Relaxed structures from a DFT study of Na on Ga's site in ZnInGaO4 (R3m)

They can include metastable forms and reference structures, such as a clean host or a free molecule. Learned potentials proposed many of the starting structures, and made any amorphous part.

A periodic cell (Ga8In9NaO36Zn9, net moment 2 μB), relaxed in HSE06:
63
Lattice="-4.966 -8.6013 0 4.966 -8.6013 0 -1.6553 -4.7785 8.5883" pbc="T T T"
Zn -0.136 -11.394 0.032
Zn -3.305 -5.878 0.075
Zn -1.529 -2.804 0.072
O 1.646 -12.421 0.201
O -0.055 -15.315 0.525
O -1.708 -12.467 0.517
O 0.004 -9.498 0.52
O 3.3 -9.501 0.524
O -1.597 -6.722 0.539
O 0.054 -3.865 0.536
O -3.31 -9.562 0.562
O 1.648 -6.691 0.572
O 1.653 -14.522 2.397
O -0.159 -11.382 2.393
O 3.472 -11.377 2.394
O 0.001 -17.205 2.52
Ga 0.003 -15.313 2.543
O -1.647 -14.34 2.529
Ga -1.67 -12.418 2.523
Na 1.656 -12.424 2.485
O -3.307 -11.468 2.538
Ga -3.312 -9.56 2.54
Ga -0.017 -9.554 2.524
Ga 3.329 -9.553 2.541
O -1.657 -8.609 2.539
O 1.66 -8.613 2.531
Ga -1.659 -6.714 2.536
Ga 1.657 -6.695 2.53
Ga 0.018 -3.813 2.534
O -0.003 -5.736 2.553
O -1.646 -18.168 4.521
O -3.301 -15.301 4.482
O 0.009 -15.298 4.521
O -4.978 -12.414 4.507
O -1.651 -12.433 4.496
O -3.325 -9.553 4.502
O 0.005 -9.565 4.497
O -1.674 -6.688 4.508
O 1.668 -12.431 4.657
In -1.657 -14.339 5.541
In -3.312 -11.472 5.542
In -1.657 -8.602 5.542
In 1.654 -8.606 5.538
In 0 -5.738 5.517
In -0.003 -17.203 5.585
In 1.655 -14.403 5.628
In -0.062 -11.439 5.571
In 3.371 -11.439 5.625
O -1.675 -16.241 6.624
O -3.322 -13.387 6.585
O 0.009 -13.36 6.592
O -1.678 -10.503 6.599
O 1.641 -10.543 6.591
O -0.001 -7.639 6.584
O -1.657 -4.78 6.605
O -4.94 -10.508 6.659
O -3.303 -7.673 6.657
Zn -3.319 -13.383 8.556
Zn -0.001 -13.359 8.573
Zn -1.646 -10.523 8.57
Zn 1.633 -10.531 8.575
Zn -0.004 -7.643 8.555
Zn -1.653 -4.783 8.587

A periodic cell (Ga8In9NaO36Zn9, net moment 2 μB), relaxed in DD-RSH-CAM with forces of up to 0.14 eV/Å left:
63
Lattice="-4.966 -8.6013 0 4.966 -8.6013 0 -1.6553 -4.7785 8.5883" pbc="T T T"
Zn -0.148 -11.387 0.035
Zn -0.001 -0.004 0
Zn -3.301 -5.892 0.08
Zn -1.517 -2.802 0.078
O 1.644 -12.421 0.205
O -0.056 -15.316 0.531
O -1.711 -12.464 0.529
O 0.002 -9.495 0.53
O 3.3 -9.502 0.53
O -1.594 -6.726 0.55
O 0.058 -3.864 0.549
O -3.309 -9.562 0.574
O 1.646 -6.689 0.58
O 1.654 -14.533 2.385
O -0.165 -11.377 2.387
O 3.479 -11.373 2.384
O 0 -17.206 2.523
Ga 0.003 -15.314 2.541
O -1.646 -14.339 2.531
Ga -1.669 -12.416 2.526
Na 1.655 -12.427 2.467
O -3.307 -11.467 2.544
Ga -3.312 -9.56 2.543
Ga -0.017 -9.555 2.526
Ga 3.329 -9.554 2.54
O -1.658 -8.61 2.545
O 1.66 -8.614 2.532
Ga -1.66 -6.717 2.539
Ga 1.658 -6.695 2.531
O -0.004 -5.735 2.548
Ga 0.019 -3.81 2.539
O -1.644 -18.17 4.519
O -3.302 -15.3 4.477
O 0.012 -15.301 4.52
O -4.979 -12.413 4.508
O -1.65 -12.429 4.498
O -3.327 -9.552 4.504
O 0.004 -9.565 4.499
O -1.675 -6.69 4.508
O 1.67 -12.434 4.655
In -1.658 -14.341 5.53
In -3.313 -11.474 5.542
In -1.655 -8.602 5.543
In 1.656 -8.603 5.53
In 0.002 -5.738 5.507
In -0.008 -17.202 5.586
In 1.656 -14.423 5.636
In -0.076 -11.428 5.581
In 3.385 -11.43 5.638
O -1.683 -16.234 6.613
O -3.321 -13.394 6.575
O 0.014 -13.358 6.575
O -1.685 -10.499 6.593
O 1.641 -10.542 6.575
O -3.302 -7.681 6.649
O 0.005 -7.634 6.575
O -1.66 -4.779 6.591
O -4.934 -10.507 6.651
Zn -3.316 -13.381 8.559
Zn -0.001 -13.358 8.574
Zn -1.649 -10.521 8.579
Zn 1.632 -10.53 8.575
Zn -0.005 -7.647 8.559
